First-principles data

With PBEsol, we obtain for K4HgAs2 in R-3m a calculated smallest direct gap of 0.815 eV.
Calculations on Sc4AlInN6 in C2/m (+1% uniaxial strain along [010]) with PBEsol yield a calculated smallest direct gap of 1.539 eV.
Calculations on monoclinic Li2ZrO3 in C2/c with mBJ yield a calculated smallest direct gap of 4.990 eV. Measurements on it find a smallest direct gap of 5.5 eV (powder, UV-vis diffuse reflectance).
With r2SCAN, we obtain for HfSSe in C2/m a calculated smallest direct gap of 0.743 eV.
With HSE06@PBE, we obtain for trigonal tellurium a calculated smallest direct gap of 0.583 eV. Measurements on it find a band gap of 0.33 eV.
Calculations on h-boron nitride (+1% equibiaxial strain in (0001)) with rev-vdW-DF2 yield a calculated smallest direct gap of 3.445 eV. Measurements on BN (hexagonal (h-BN), P63/mmc) find a smallest direct gap of 6.45 eV (film, doped, 300 K, photocurrent excitation spectroscopy).
Calculations on ferroelectric orthorhombic hafnium oxide with HSE06 yield a calculated smallest direct gap of 6.308 eV. Experimentally, HfO2 (monoclinic, P21/c) has a smallest direct gap of 5.61 eV (powder, 300 K, diffuse reflectance).
Calculations on scandium phosphate in I4̄, #82 with HSEsol yield a calculated smallest direct gap of 6.808 eV.
Calculations on cubic rubidium cadmium fluoride in Pm3̄m, #221 with PBEsol0 yield a calculated smallest direct gap of 7.331 eV.
With GW (G₀W₀@PBE), we obtain for macedonite (lead titanate) (+0.8% equibiaxial strain in (110)) a calculated smallest direct gap of 4.002 eV.
With HSE06@PBE, we obtain for GaAl₃P₃As in Cm, #8 (+1% equibiaxial strain in (001)) a calculated smallest direct gap of 2.380 eV.
With PW91, we obtain for GeSiO4 in Cmmm a calculated smallest direct gap of 3.089 eV.
Calculations on Ga₄B₃P₇ in Cm, #8 (-1.5% strain applied along the [001] axis) with LDA yield a calculated smallest direct gap of 0.624 eV.
Calculations on NaCuCl₂ (sodium copper chloride) in Amm2, #38 with PBEsol yield a calculated smallest direct gap of 1.139 eV.
Calculations on Ge₂Sc₂S₅ in P3̄m1, #164 with LDA yield a calculated smallest direct gap of 0.791 eV.
Calculations on BaPbZr₂O₆ (barium lead zirconium oxide) in P4/mmm, #123 (P = 5 GPa) with LDA yield a calculated smallest direct gap of 3.524 eV.
Calculations on GaB₃N₃P in P3m1, #156 (at the lattice parameters of AlB₃N₃P) with GW (G₀W₀@PBE) yield a calculated smallest direct gap of 1.798 eV.
Calculations on ScAlN₂ (scandium aluminum nitride) in P3m1, #156 (at the lattice parameters of GaAlN₂) with LDA yield a calculated smallest direct gap of 2.884 eV.
With HSE06, we obtain for HfPtS₄ (hafnium platinum sulfide) in P2/m, #10 a calculated smallest direct gap of 1.838 eV.
With PBE0@PBE, we obtain for BaPbF4 in R-3m (on the lattice of SrPbF4) a calculated smallest direct gap of 6.966 eV.
With HSE06@PBE, we obtain for In₂AlN₃ (indium aluminum nitride) in P3m1, #156 a calculated smallest direct gap of 1.130 eV.
With r2SCAN, we obtain for magnesium titanate perovskite in Pnma, #62 a calculated smallest direct gap of 2.883 eV. Experiment gives MgTiO3 (R-3) a band gap of 3.7 eV (298 K).
With HSE06@PBE, we obtain for β-NaS in P63/mmc a calculated smallest direct gap of 2.362 eV.
Calculations on AlB₃N₄ in Imm2, #44 (P = 1 GPa) with PBE+D3(BJ) yield a calculated smallest direct gap of 2.952 eV.